formula; space group; system; method; remark; volume [Å³/atom]; lab value
hexagonal close-packed Ni; -; -; rMS-RPBEl; -; 10.6; Ni (Fm-3m): volume = 10.94 Å³/atom (diffraction)
VZn; P4/nmm; -; PBEsol; -; 13.2; -
Sr2BiSbO4BrCl; Pm; at 8 GPa; HSE06; -; 19.2; -
CdMg3S3Se; Amm2; -; r2SCAN; -; 24.1; -
BaSrPCl; R3m; -; PBEsol; -; 31.4; -
Rh4Ni3PtGe4; P-43m; at 3 GPa; r2SCAN; -; 14.5; -
Cd4SSe2Te; P-4m2; -0.5% uniaxial strain along [001]; r2SCAN; -; 29.4; -
Sc3GaAl3N7; R3m; -; r2SCAN; -; 9.8; -
PdPt3In4; Im-3m; +1.5% uniaxial strain along [110]; CHGNet 0.3.0 (machine-learned potential); -; 18.1; -
WIr5; Amm2; -1.2% biaxial strain in the (100) plane; r2SCAN; -; 14.3; -
CaCu4In2Sn; R-3m; -; r2SCAN; -; 19.5; -
C3H9ClSi; P21/m; -; rVV10; -; 10.7; volume = 11.72 Å³/atom (157 K, diffraction)
HfTaSi3C5; Cm; -; r2SCAN; -; 12.1; -
HfZrZn2Ga4; I4/mmm; +0.5% biaxial strain in the (110) plane; r2SCAN; -; 16.4; -
Sr2In6Pb; P-3m1; -; MACE-MPA-0 (machine-learned potential); -; 30.8; -
C10H24P2O4; C2/m; +2% uniaxial strain along [001]; rVV10; -; 9.3; -
KCN5O2; Cc; -; r2SCAN; -; 13.8; -
BaRu3Cu2; P6/mmm; -; TM; -; 17.0; -
Ba3FeTa2O9; P-3m1; -; r²SCAN+rVV10; -; 13.6; -
W2RuCo5; Amm2; +1.5% uniaxial strain along [010]; LDA; -; 11.5; -
WAu7; Fm-3m; -; mBEEF; -; 16.7; -
MoOBr2; C2/m; +1.2% biaxial strain in the (100) plane; LDA; -; 20.4; -
FeCo2Ga; Fm-3m; at 6 GPa; SevenNet-0 (machine-learned potential); -; 11.3; FeCo2Ga (Fm-3m) at ambient pressure: volume = 11.80 Å³/atom (diffraction)
Ta6W5Nb; Immm; -1.5% biaxial strain in the (001) plane; PBEsol; -; 16.5; -
LiReO4; I41cd; -; MACE-MPA-0+D3(BJ) (machine-learned potential); -; 15.0; LiReO4 (P-1): volume = 14.47 Å³/atom (diffraction)
CaNi3Si2; P6/mmm; -1% biaxial strain in the (10-10) plane; r2SCAN; -; 13.7; -
Li3In2; R-3m; +1% biaxial strain in the (0001) plane; PBEsol; -; 18.7; unstrained Li3In2 (R-3m): volume = 19.18 Å³/atom (diffraction)
La2Rh4FeBi3; P-4m2; -; HSE03; not the ground state; 22.0; -
Mo2FeTe4; P-1; -; r2SCAN; -; 25.0; -
InAlTe2; Cm; -; HSE06; -; 32.6; -
Ca2IrInO6; C2/m; -; PBEsol; -; 12.4; -
Y3As2Bi; P-3m1; P-3m1 order with 33% unlike pairs; PBEsol; -; 25.8; -